Crystal  Space group  Case  Functional  Remark  Result  experiment
B₆AsP₂Sb₃  P31m, #157  -  PBE  -  aggregate compressional wave velocity V_P 7.111 km s⁻¹; transverse wave speed c_T in a polycrystalline solid 4.537 km s⁻¹; Debye temperature (elastic) 597.4 K  -
HfPtSSe₃  Cm, #8  two-dimensional crystal, 4 layers  PBE+D3(BJ)  doubtful  electron affinity 4.79 eV  -
NaSi2  P4132  (001) surface, 8.0 Å film  rSCAN  doubtful: it includes the strain energy of another functional's geometry  surface formation energy 0.57 J/m²  -
(001) B20 NiSi surface  P2₁3, #198  11.2 Å film  r2SCAN  -  average nearest-neighbor distance 2.309 Å; distance between the top and bottom atomic planes of the slab 9.858 Å; minimum distance between any two atoms 2.250 Å  -
InGa6As2Sb5  R3m  neutral As interstitial, 42-atom cell  BLYP  -  density of states within about 0.4 eV of the Fermi energy 0.109 states/eV per atom  -
(11-20) Ti₃AlN₄ surface  P3m1, #156  8.0 Å film  rev-vdW-DF2  doubtful: it includes the strain energy of another functional's geometry  surface formation energy 1.80 J/m²  -
defect chalcopyrite CdGa2Se4  I-4  -  PET-OMAD-S+D3(BJ) (machine-learned potential)  -  average volume per atom 24.1 A^3/atom  volume 25.28 Å³/atom (diffraction)
(010) Ta₂NbN₃ surface  Amm2, #38  7.3 Å film  PBE  -  density of states within about 0.2 eV of the Fermi energy 0.528 states/eV per atom  -
(100) ZrTiO₄ surface  I-4m2, #119  3.9 Å film  PBEsol  -  surface formation energy 0.66 J/m²  -
WSeTe  P63mc  sheet, 3 layers  rVV10  -  average nearest-neighbor distance 2.646 Å; thickness t measured between outermost atomic centres 17.26 Å; mean interlayer d-spacing 6.867 Å  -
PtAu2Cu9  P-3m1  -  PBEsol  -  density of states within about 0.4 eV of the Fermi energy 0.266 states/eV per atom  -
Bi₄SSe₃Te₂  C2/m, #12  two-dimensional crystal, 1 layer  PBE+D4  -  cleaving energy 0.38 J/m²  -
SnGe  P3m1, #156  -  PBE  -  density of states within about 0.4 eV of the Fermi energy 0.147 states/eV per atom  -
In3GaTeSe3  P3m1  -  r²SCAN+rVV10  -  calculated widest band gap in the vicinity of the Fermi level 0.785 eV; calculated energy gap between occupied and unoccupied states 0.785 eV  -
2H-PbI₂  P-3m1, #164  two-dimensional crystal, 3 layers  rVV10  -  electron affinity 4.09 eV  -
HfGeSi₂O₈  C222, #21  -  PBEsol  -  average distance from Ge to its 6 nearest neighbors 1.903 Å  -